Compound & Symmetry & System & expt. & Functional & Remark & Result \\
\hline
cubic Cu$_4$ScMg & F-43m & uniaxially strained by +2% along [111], zero transverse strain & - & r2SCAN & without LO-TO splitting & top optical phonon 288 cm-1 \\
trigonal TiV$_2$SiC$_4$ & P3m1 & - & - & vdW-DF3-opt1 & - & volume 11.4 Å³/atom \\
YHBrI & P63mc & +1% uniaxial strain along [0001] & - & HSE06+D3 & - & lattice constant a 3.897 Å; lattice constant c 15.24 Å; density 4.915 g/cm³; mean distance to the nearest neighbour 2.625 Å; shortest distance from Y to its first shell of neighbours 2.250 Å; longest distance from Y to its first shell of neighbours 2.250 Å \\
Cu3AsS4 & P-43m & +1% biaxial strain in the (111) plane & unstrained Cu3AsS4 (phase not stated): band gap = 1.24 eV (298 K) & r2SCAN & - & computed band gap 0.00 eV \\
orthorhombic SiC & Cmmm & pressure: 9 GPa & SiC (3-layer polytype, F-43m) at ambient pressure: highest zone-centre phonon = 795 cm⁻¹ (Raman) & PBEsol+D3(BJ) & doubtful: the k-mesh, or the interpolation on it, may be too coarse; without LO-TO splitting & top optical phonon 1462 cm-1 \\
orthorhombic AuLaSe$_2$ & Pnnm & - & - & r²SCAN+D3(BJ) & doubtful & hole mass (harmonic mean over directions) 0.723 m_e \\
Ti6PtAs2 & P-62m & - & - & r2SCAN & - & density 7.159 g/cm³; mean distance to the nearest neighbour 2.612 Å; lattice constant a 7.033 Å; lattice constant c 3.423 Å; mean distance from the Pt site to its 6 nearest neighbours 2.523 Å \\
Ba2Cl5 & Ibam & - & - & PBEsol & - & elastic Debye temperature 231.6 K \\
orthorhombic ordered Ti$_{0.5}$Zr$_{0.5}$GeSi & F222 & - & - & PBEsol & - & bulk modulus 134 GPa \\
LaCuSnS3 & Ama2, no. 40 & at the lattice parameters of YCuSnS3 & - & HSE06 & doubtful: a control may not isolate what it is meant to, or may not be quite as described & computed band gap 1.75 eV \\
tetragonal AgPdMg$_4$ & P4/mmm & - & - & MACE-MPA-0 (machine-learned potential) & doubtful: it relaxed to a cell whose proportions differ from the given one's by over 8% & energy of formation -0.34 eV/atom \\
tetragonal Ag$_2$MgSrBa$_2$ & I4/mmm & - & - & PET-MAD-S 1.6 (machine-learned potential) & - & transverse speed of sound in a polycrystal 1.629 km/s; elastic Debye temperature 166.3 K \\
cubic IrSc$_2$Mg & Fm-3m & - & - & r²SCAN+SOC & - & volume 18.5 Å³/atom \\
rhombohedral LaCsSe$_2$ & R-3m & - & - & HSE06 & - & computed smallest direct gap 3.305 eV \\
rhombohedral Al$_9$Y$_2$Sr & R-3m & - & - & HSE06 & doubtful: it includes the strain energy of another functional's geometry & energy of formation -0.37 eV/atom \\
monoclinic PbSi$_4$O$_9$ & C2 & - & - & r2SCAN & - & lattice constant a 7.054 Å; lattice constant b 11.11 Å; lattice constant c 4.353 Å; density 4.942 g/cm³; mean distance to the nearest neighbour 1.692 Å; β of the conventional cell 114.1 ° \\
orthorhombic NbRbTe$_3$ & Cmc2$_1$ & - & - & PET-OMat-S (machine-learned potential) & - & volume 35.5 Å³/atom \\
monoclinic HfLi$_2$BaSe$_3$S & Cm & - & - & HSE06 & - & computed band gap 3.21 eV \\
Sc6Si2Te3Se & C2 & - & - & PBEsol & doubtful: it relaxed to a cell whose proportions differ from the given one's by over 8% & volume 22.1 Å³/atom \\
orthorhombic Al$_2$MgO$_4$ & Cmcm & ε_[100] = +2.25%, uniaxial & - & HISS & - & computed band gap 8.23 eV \\
rhombohedral CaSe & R3m & - & - & r2SCAN & - & volume 26.6 Å³/atom \\
SrCaPbSnO6 & #7 & - & - & r²SCANh & - & computed band gap 2.57 eV \\
orthorhombic IrMn$_2$B$_2$ & Cmmm & - & - & PET-OMat-S (machine-learned potential) & - & shear modulus (Hill average) 144.2 GPa; Young's modulus (Hill average) 349.8 GPa; Poisson's ratio (Hill average) 0.213; longitudinal speed of sound in a polycrystal 5.970 km/s; transverse speed of sound in a polycrystal 3.606 km/s; elastic Debye temperature 556.6 K \\
monoclinic NbAu$_3$SeS$_2$Te & Cm & - & - & r2SCAN & - & energy of formation -0.40 eV/atom \\